DFT results

Crystal, Symmetry, System, Method, Remark, Result, observed
SrPtSO6, P312, -, PBEsol, -, elastic stiffness constant C13 63.74 GPa; elastic stiffness constant C33 142.3 GPa; elastic stiffness constant C44 44.99 GPa; Poisson's ratio ν_H in the Hill approximation 0.311; v_L (polycrystal) 5.655 km/s; polycrystalline transverse sound velocity 2.960 km/s, -
Au4BiSb3Sr4, P-43m, -, r2SCAN+SOC, -, volume per atom 29.0 Å³ per atom, -
Co2GaSc3, P4/mmm, -1.2% [001] uniaxial strain, WC, -, magnetic moment 0.13 μB per atom, -
TaNbMoSi6, P2, -, PET-MAD-S 1.6 (machine-learned potential), -, bulk modulus K 177 GPa, -
FeIr4, I4/m, -, PET-OMat-S (machine-learned potential), not the ground state, Hill shear modulus 194.0 GPa; E_VRH 454.7 GPa; elastic stiffness constant C11 458.6 GPa; elastic stiffness constant C12 115.3 GPa; elastic stiffness constant C13 137.9 GPa; elastic stiffness constant C33 384.2 GPa, -
As2Ga5PSb2, Imm2, -, PET-OMat-S (machine-learned potential), -, volume per atom 25.5 Å³ per atom, -
Al2Mg3O6, R3m, -, GAM, -, computed bandgap 3.94 eV, -
GaBNAs, P-6m2, at 1 GPa, HSE06+D3, doubtful: two programs disagree under rev-vdW-DF2, unit cell dimension c 6.921 Å, -
Al3Ni5, Cmmm, -, LDA, -, DOS within ~0.2 eV of E_F 0.472 states/eV per atom, -
CsO4OsRb, I-4, -, PBEsol, -, Hill shear modulus 3.33 GPa; E_VRH 9.33 GPa; elastic stiffness constant C11 26.34 GPa; elastic stiffness constant C12 12.22 GPa; elastic stiffness constant C13 11.16 GPa, -
AgCuZr4, Cmmm, -, MACE-MPA-0 (machine-learned potential), -, lowest zone-center optical phonon frequency (negative if imaginary) 66.82 1/cm, -
NaAsS2, Cc, -, LDA, -, electron effective mass 0.40 m_e, -
O4SbSc, P21/c, -, r2SCAN, -, formation energy per atom -2.62 eV atom⁻¹, -
AlPt3, P-6m2, at the lattice parameters of Au3Al, PBEsol, -, DOS within ~0.2 eV of E_F 0.587 states/eV per atom; Drude plasma energy ħω_p averaged over directions 5.629 eV; intraband plasma frequency ω_p (E ∥ ab) 5.995 eV; intraband plasma energy for polarisation parallel to the c axis 4.815 eV; orientationally averaged ρλ figure of merit 9.467 10⁻¹⁶ Ω m²; resistivity–mean free path product in the basal plane 7.816 10⁻¹⁶ Ω m², -
Al3Zr, P4/mmm, -, WC, -, DOS within ~0.2 eV of E_F 0.713 states/eV per atom; average band velocity magnitude at E_F 4.349 10⁵ m/s, -
BiGa2Rh4SbV4, I-4, -, TASK, -, computed bandgap 0.56 eV, -
Ag4As2Sr, R-3m, -, r2SCAN, -, a-axis lattice constant 4.576 Å; unit cell dimension c 24.30 Å; mass density 7.560 g/cc; average nearest-neighbour interatomic distance 2.766 Å, "a = 4.556 Å (single crystal, single-crystal X-ray diffraction)"
N6Ta5V, P-6, -, HSE06, doubtful: it includes the strain energy of another functional's geometry, formation energy per atom -1.25 eV atom⁻¹, -
BiCu3S4, I-42m, at the lattice parameters of Cu3SbS4, HSE06, -, computed bandgap 0.00 eV, -
dicobalt carbide, Pnnm, -, PBEsol, -, electron-phonon resistivity at 300 K 10.9 μΩ cm, -
GeLi2S2Se2Sr, C2, "(001) plane strained biaxially by +2%, remaining dimensions unchanged", PBEsol, -, computed bandgap 1.47 eV, -
Cs2Ge2O3, R-3m, -, LDA, -, θ_D^el 259.6 K, -
S4SnTe, P2/m, -, BEEF-vdW, -, formation energy per atom -0.19 eV atom⁻¹, -
Ag2Se2Sr, P-3m1, -, LDA, -, volume per atom 23.2 Å³ per atom, -
Rh4TaV3, I4/mmm, -, PBEsol, -, "DOS within ~0.4 eV of E_F 1.040 states/eV per atom; Hill shear modulus 102.5 GPa; E_VRH 271.3 GPa; ω_max(Γ) of the simulation cell 268.0 1/cm; E_mix (ref. VRh and TaRh, both P4/mmm) 13.92 meV atom⁻¹; Poisson's ratio ν_H in the Hill approximation 0.324", -
CoNi2Y3, P4/mmm, -, PBEsol, -, elastic stiffness constant C13 66.04 GPa; elastic stiffness constant C33 153.1 GPa; elastic stiffness constant C44 36.25 GPa; highest spin magnetic moment among all atomic sites 0.647 μ_B; Poisson's ratio ν_H in the Hill approximation 0.317; v_L (polycrystal) 4.675 km/s, -
RbScTe2, R-3m, -, PET-MAD-S 1.6 (machine-learned potential), -, volume per atom 34.2 Å³ per atom, -
δ-AuSn, -, ε_biax = +1.2% in the (0001) plane, HSE06, -, DOS within ~0.2 eV of E_F 0.318 states/eV per atom; average band velocity magnitude at E_F 11.63 10⁵ m/s; total energy per atom referenced to zero strain 3.218 meV atom⁻¹; half-trace of the in-plane stress tensor (compression negative) 1.607 GPa, -
MoNbSeTe3, P3m1, ε_biax = +1.5% in the (0001) plane, r2SCAN+rVV10, doubtful: two programs disagree under rVV10, magnetic moment 0.14 μB per atom, -
tin carbide, Imm2, -, HSE06, -, volume per atom 16.1 Å³ per atom, -
HgMgTe2, Pmn21, -, LDA, -, hole effective mass (harmonic mean over directions) 0.404 m_e, -
RbCaH2F, P4/mmm, -0.8% uniaxial strain along [100], HSE06, -, computed smallest valence-to-conduction band gap at the same k-point 4.238 eV, -